A15 V3Ge in Pm-3n by WC -> density of states within about 0.2 eV of the Fermi energy 1.577 states/eV per atom
Al5Ni4Co in P3m1, #156, under 2 GPa pressure by DFT-HSE06 -> density of states within about 0.2 eV of the Fermi energy 0.298 states/eV per atom, spin polarisation near the Fermi level -15.81 %, maximum local spin moment 1.878 μ_B
SiSn in P-3m1 by DFT-r2SCAN (remark: doubtful) -> theoretical smallest valence-to-conduction band gap at the same k-point 0.479 eV
PdRbCsSe2 in Imm2, #44 by DFT-r2SCAN -> mean atomic volume 31.3 A^3/atom
GaNaTe2 in R-3m, #166 by DFT-r2SCAN -> mass per unit volume 5.239 g/cc, mean nearest-neighbour (NN) spacing 2.945 Å, lattice parameter a 4.100 Å, c-axis lattice parameter 22.73 Å, average of the 6 shortest interatomic distances from the Ga site 2.849 Å
I in I4/mmm, at 4 GPa by HSE06+D3(BJ) -> theoretical energy gap 0.00 eV [experiment: I (phase not stated) at ambient pressure: band gap = 1.3 eV (approximate)]
W3C2 in Cmcm, #63 by DFT-r2SCAN -> mean atomic volume 11.4 A^3/atom
Co2Mn2TiZr in C222_1, #20 by DFT-r2SCAN (remark: doubtful) -> net magnetic moment μ 0.93 Bohr magnetons per atom
Ni4Pd2FeMn in Pmm2, #25 by DFT-PBEsol -> density of states within about 0.2 eV of the Fermi energy 0.754 states/eV per atom, spin polarisation near the Fermi level -35.99 %, maximum local spin moment 3.385 μ_B
Al3CuAs2S2 in P-4m2, #115 by PET-OMat-S (machine-learned potential) -> C44 48.50 GPa, isotropic Poisson ratio (VRH) 0.278, polycrystalline P-wave velocity 5.874 km s⁻¹, polycrystalline shear wave velocity 3.259 km s⁻¹, elastic Debye temperature θ_D 391.7 K
ZrHfSiO6 in I4mm, #107 by r²SCAN+rVV10 -> orientationally averaged effective hole mass (harmonic average) 1.019 m_0
silver (Ag) in Pm-3n, #223 by DFT-HSE06 -> mean atomic volume 18.3 A^3/atom [experiment: Ag (Fm-3m): volume = 16.87 Å³/atom (diffraction)]
Mn6C in P-31m, #162 by DFT-PBEsol -> theoretical energy gap 0.00 eV
MnZn in P4/mmm by DFT-r2SCAN -> K_0 95 GPa
RhIr3LaCa in R-3m, #166 by DFT-PBEsol -> density of states within about 0.4 eV of the Fermi energy 0.808 states/eV per atom
IrAl3Mo12 in Fm-3, #202 by DFT-PBEsol -> density of states within about 0.4 eV of the Fermi energy 0.707 states/eV per atom
Cr3MnTe4 in P-42m, #111 by DFT (LDA) -> mean atomic volume 23.3 A^3/atom
RbCN in Pmmn, #59 by DFT-r2SCAN -> formation energy from the elements -0.41 eV/atom [experiment: RbCN (Fm-3m): formation enthalpy = -117 kJ/mol (298.15 K)]
C6H8Cl6Cu2N4 in P-1, #2 by PET-OMat-S+D3(BJ) (machine-learned potential) (remark: not the ground state) -> mean atomic volume 12.6 A^3/atom [experiment: volume = 13.16 Å³/atom (293 K, diffraction)]
plutonium trifluoride (PuF3) in P6_3/mmc, #194 by LDA+U -> net magnetic moment μ 1.25 Bohr magnetons per atom
AgC5N6H3 in P2_1/c, #14 by DFT-HSE06 -> theoretical energy gap 2.76 eV
W4ZrSe10 in P-3m1, #164, using the ZrTi4Se10 cell parameters by r²SCAN+rVV10 -> density of states within about 0.4 eV of the Fermi energy 0.434 states/eV per atom
ScOCl in C2/m by PET-MAD-S 1.6+D3(BJ) (machine-learned potential) -> mean atomic volume 17.9 A^3/atom
Zn3GaFeO6 in R3m by DFT (LDA) -> theoretical energy gap 0.00 eV